At the DFT (PBEsol) level, Ba2Mg2AsSbF2 [P4mm, #99] shows a ρ of 4.851 g/cc, a mean nearest-neighbour (NN) spacing of 2.689 Å, a cell length a of 4.459 Å, a unit cell dimension c of 9.604 Å and a ⟨d⟩ from the Mg site to its 8 NNs of 2.967 Å.
At the DFT (PBEsol) level, HgCd2SnS4 [Cmmm, #65] (keeping the HgPb2SnS4 lattice) shows an electronic density of states near the Fermi level (within about 0.2 eV) of 0.218 states/eV per atom.
According to hybrid DFT (HSE06), YHfNO2 [I212121, #24] has an atomic volume of 12.9 Å3/atom.
At the DFT (PBEsol) level, Nb4W2CoNi [R-3m, #166] shows an atomic volume of 15.4 Å3/atom.
According to DFT (r2SCAN), CsKMgPb [Amm2, #38] has a ρ of 3.715 g/cc, a mean nearest-neighbour (NN) spacing of 3.401 Å, a cell length a of 6.742 Å, a lattice parameter b of 11.74 Å, a unit cell dimension c of 9.112 Å and a closest interatomic contact involving lead of 2.828 Å.
At the DFT (PBEsol) level, FePd4 [I4/m, #87] (parallel magnetic moments) shows a cell length a of 6.064 Å, a unit cell dimension c of 3.838 Å, a ρ of 11.33 g/cc and a mean nearest-neighbour (NN) spacing of 2.694 Å.
At the B1WC level, ordered In0.4Al0.6As0.8P0.2 [I-4m2, #119] shows a calculated bandgap of 1.78 eV.
At the DFT (PBEsol) level, Hg3Cu7 [C2/m] (+3% uniaxial strain along [001]) (remark: doubtful) shows a total energy per atom referenced to zero strain of 2.962 meV/atom.
At the r2SCAN+D3(BJ) level, C6H2Br2N2O [P212121, #19] (under an applied pressure of 2 GPa) (remark: doubtful) shows a hole effective mass mh* harmonically averaged over directions of 6.011 m0.
According to hybrid DFT (HSE06), MgHfPtZn [P42/mmc, #131] (+3.6% (001) biaxial strain) has an atomic volume of 17.9 Å3/atom.
According to LAK, CsHgNO3Cl2 [P63/mmc, #194] (+0.5% (10-10) biaxial strain) has a calculated direct gap Eg,dir of 3.578 eV. As measured, unstrained CsHgNO3Cl2 (P63/mmc) has a band gap of 3.1 eV.
At the hybrid DFT (HSE06) level, body-centered cubic Ag3PO4 (+0.75% (001) biaxial strain) shows a calculated bandgap of 1.78 eV.